Calculated properties

orthorhombic CePtSn (Pnma) by DFT-r2SCAN => largest atomic moment 0.94 μB, magnetisation 0.00 T, size of the spin polarisation at Fermi level 0.0 %, lead of parallel spins over the best other order -3 meV per magnetic atom [measured: ordered moment = 0.84 μB (single crystal, for Ce, 2 K, neutron diffraction)]